DFT results

We ran hybrid DFT (HSE06) on La2GeCl2 (R-3m) and found that its computed VBM–CBM gap is 0.57 eV.
When a free-standing 2D crystal of SnSSe is calculated with DFT (r2SCAN), the computed VBM–CBM gap is 1.30 eV.
We ran GFN1-xTB (tight binding) on Mo3SnSe8 (Pmm2) (remark: doubtful: it relaxed to a cell whose proportions differ from the given one's by over 8%) and found that its computed VBM–CBM gap is 0.00 eV.
When rocksalt LaP (Fm-3m) (sheared by +1.2% between the [110] and [001] axes) is calculated with WC, the computed VBM–CBM gap is 0.00 eV.
We ran DFT-PBE on Cu2O (Pn-3m) (at 2 GPa) and found that its computed VBM–CBM gap is 0.57 eV. In the lab, Cu2O (Pn-3m) at ambient pressure shows a band gap of 2.0 eV (0 K).
We ran hybrid DFT (HSE06) on Sc3YIn4N8 (P3m1) and found that its computed VBM–CBM gap is 1.95 eV.
When a free-standing 2D crystal of Sn3Se4S2 is calculated with HSE06@PBE, the computed VBM–CBM gap is 1.80 eV.
We ran DFT-PBE on Y2Sc3Ga2N7 (Imm2) (on the lattice of Y2Sc3In2N7) and found that its computed VBM–CBM gap is 0.84 eV.
When NbTa5N6 (P-6) is calculated with hybrid DFT (HSE06), the computed VBM–CBM gap is 0.00 eV.
When Pb4SnSe5 (I4/mmm) is calculated with hybrid DFT (HSE06), the computed VBM–CBM gap is 0.38 eV.
We ran r2SCAN+rVV10 on Ta (I4/mmm) and found that its computed VBM–CBM gap is 0.00 eV. Experimentally, Ta (Im-3m) has a band gap of 0 eV (a metal, no gap).
We ran r2SCAN0 on 1T-HfSe2 (+1.5% (0001) biaxial strain, out-of-plane dimension fixed) and found that its computed VBM–CBM gap is 1.93 eV. In experiments on HfSe2 (P-3m1), the band gap is 1.13 eV (n-type).
We ran PBE+D3 on ordered Ga0.5Al1.5O3 (R3) ((0001) in-plane biaxial strain of +2.4%) and found that its computed VBM–CBM gap is 3.96 eV. Experimentally, Ga0.5Al1.5O3 (alloy, R-3c) has a band gap of 7.88 eV (film, XPS energy-loss onset).
We ran HSE06@PBE on ZrSi2O6 (C222) and found that its computed VBM–CBM gap is 6.73 eV.
We ran DFT-PBEsol on BiTlTe2 (R-3m) and found that its computed VBM–CBM gap is 0.33 eV.
When TiVCN (P4/mmm) (-1% uniaxial strain parallel to [001]) is calculated with DFT (r2SCAN), the computed VBM–CBM gap is 0.00 eV.
When MnS (I-4m2) (-1% biaxial strain in the (001) plane) is calculated with hybrid DFT (HSE06), the computed VBM–CBM gap is 3.26 eV.
When ZrPt6Si6 (P6/mmm) is calculated with BLYP, the computed VBM–CBM gap is 0.00 eV.
When TiSrO3 (Amm2) is calculated with PBE0, the computed VBM–CBM gap is 4.13 eV. In experiments on TiSrO3 (Pm-3m), the band gap is 3.2 eV (bulk).
When ordered Mg0.625Zn0.375S0.875Se0.125 (P3m1) is calculated with DFT (LDA), the computed VBM–CBM gap is 1.72 eV.
When Si5C3Ge2 (R3m) is calculated with AM05, the computed VBM–CBM gap is 0.00 eV.
When β-tridymite SiO2 (P6_3/mmc) (uniaxial strain ∥ [0001]: +1.6%, transverse dimensions constant) is calculated with HSE06@PBE, the computed VBM–CBM gap is 7.07 eV. Measurements on unstrained SiO2 (P3121) find a band gap of 8.6 eV (XPS valence edge plus core-level electron energy loss onset).
We ran PBE0@PBE on ordered Mg0.5Zn0.5F2 (P-42_1m) ((001) in-plane biaxial strain of +3%) and found that its computed VBM–CBM gap is 7.92 eV.
We ran rev-vdW-DF2 on GeBiSbTe4 (R3m) (+1.6% biaxial strain in the (0001) plane, other dimensions held) (remark: doubtful: the gap is so narrow that the bands may be crossed or inverted) and found that its computed VBM–CBM gap is 0.02 eV. In the lab, unstrained GeBiSbTe4 (trigonal, R-3m) shows a band gap of 0.2 eV.